Calculated properties

rhombohedral RbGa7 (space group R-3m, rhombohedral) | r2SCAN | volume per atom 22.5 Å3/atom [measured: volume 22.46 Å³/atom (diffraction)]
SrGeN (space group P4/nmm) | r2SCAN | volume per atom 18.6 Å3/atom